DFT results

DFT (PBEsol) predicts that CoHf2 [P-3m1, trigonal] has a density of 13.34 g/cm³, a mean distance to the nearest neighbour of 2.692 Å, a lattice constant a of 4.444 Å, a lattice constant c of 6.057 Å and a mean distance from the Co site to its 14 nearest neighbours of 3.102 Å.
DFT (PBEsol) predicts that InSc2ZnN [P4/mmm, tetragonal] (on the lattice of MgSc2InN) (remark: without LO-TO splitting) has a highest zone-center phonon of 374 cm-1.
DFT (r2SCAN) gives wurtzite aluminum antimonide [P6_3mc, hexagonal] (-2.25% biaxial strain in the (0001) plane, other dimensions held) a mean distance to the nearest neighbour of 2.631 Å, a shortest distance from Al to its first shell of neighbours of 2.631 Å and a longest distance from Al to its first shell of neighbours of 2.659 Å.
DFT (PBEsol) gives iron monoboride [P-6m2, hexagonal] a lowest optical phonon at the zone centre (negative if imaginary) of 581.1 cm⁻¹.
DFT (PBEsol) gives Sr2CN2O [R-3m] (remark: without LO-TO splitting) a highest zone-center phonon of 2147 cm-1.
WC predicts that CaSrGe2Se4 [P2/m, monoclinic] (+2.4% biaxial strain in the (001) plane) has an energy relative to the unstrained cell of 7.182 meV/atom and a mean in-plane stress, positive in tension of 1.846 GPa.
vdW-DF-cx gives TaRuAl [P-62m] (remark: doubtful: it includes the strain energy of another functional's geometry) a formation energy of -0.42 eV/atom.
AM05 predicts that Al2GaIn3N6 [P3m1, trigonal] (-2.4% biaxial strain in the (0001) plane) has a calculated band gap of 0.37 eV.
As measured, PdTiGe (P-62m) has a = 6.603, c = 3.7 Å (X-ray diffraction). DFT (r2SCAN) predicts that PdTiGe [P-62m, hexagonal] has a lattice constant a of 6.593 Å, a lattice constant c of 3.716 Å, a density of 8.080 g/cm³, a mean distance to the nearest neighbour of 2.562 Å, a shortest distance from Ge to its first shell of neighbours of 2.477 Å and a longest distance from Ge to its first shell of neighbours of 2.723 Å.
r2SCAN+D3(BJ) gives Ge2STe3 [Cm, monoclinic] a shortest distance from Ge to its first shell of neighbours of 2.256 Å and a longest distance from Ge to its first shell of neighbours of 2.256 Å.
HSE06+D3 gives Y2MgTe4 [R-3m, rhombohedral] (remark: without LO-TO splitting) a highest zone-center phonon of 242 cm-1.
DFT (PBEsol) predicts that Rb2SeCl4I2 [I4/m, tetragonal] has an elastic constant C33 of 9.87 GPa, an elastic constant C44 of 1.35 GPa and a Poisson's ratio (Hill average) of 0.380.
DFT (PBEsol) predicts that KCs2OBr [P4/mmm, tetragonal] has a volume of 34.5 Å³/atom.
DFT (PBEsol) predicts that Sc3InGaN5 [R3m] has a lowest optical phonon at the zone centre (negative if imaginary) of 85.80 cm⁻¹, a mean electronic relative permittivity of 9.405, a lattice thermal conductivity across the c axis at 300 K of 8.551 W/(m K) and a long-wavelength refractive index (mean over directions) of 3.067.
DFT (LDA) gives MgRb2GeTe4 [I-42m, tetragonal] (+1.6% biaxial strain in the (100) plane, other dimensions held) a calculated smallest direct gap of 0.868 eV.
DFT (PBEsol) predicts that AgK2Cs3Sb2 [R-3m, rhombohedral] (-4.5% biaxial strain in the (0001) plane) (remark: without LO-TO splitting) has a highest zone-center phonon of 178 cm-1.
PET-OMat-S (machine-learned potential) gives Al2GaScN4 [Pmm2, orthorhombic] (+4.5% biaxial strain in the (001) plane) a volume of 12.2 Å³/atom.
PET-MAD-S 1.6+D3(BJ) (machine-learned potential) predicts that GaInTe3 [Cmc2_1, orthorhombic] (remark: without LO-TO splitting) has a highest zone-center phonon of 228 cm-1.
DFT (r2SCAN) gives InGaSTe2 [Cc] (-0.5% biaxial strain in the (001) plane) an energy relative to the unstrained cell of 0.268 meV/atom and a mean in-plane stress, positive in tension of -0.274 GPa.
r2SCAN+rVV10 predicts that SnNiNa2Te4 [I-4, tetragonal] has a formation energy of -0.46 eV/atom.
DFT (PBEsol) gives Ni4Ti2ZrHfGe4 [Pm, monoclinic] a longitudinal speed of sound in a polycrystal of 5.871 km/s, a transverse speed of sound in a polycrystal of 3.330 km/s and an elastic Debye temperature of 442.4 K.
PET-MAD-S 1.6 (machine-learned potential) gives BiMg2Ba4AsSb2 [Pm, monoclinic] a formation energy of -1.11 eV/atom.
DFT (r2SCAN) gives Al3Ba2Si [P-6m2, hexagonal] (on the lattice of Ba2Ga3Si) a mean distance to the nearest neighbour of 2.859 Å and a mean distance from the Al site to its 3 nearest neighbours of 2.498 Å.
PET-OMat-S (machine-learned potential) predicts that Bi2HfBa [R-3m, rhombohedral] (+2% biaxial strain in the (0001) plane) has an energy relative to the unstrained cell of 4.853 meV/atom and a mean in-plane stress, positive in tension of 1.064 GPa.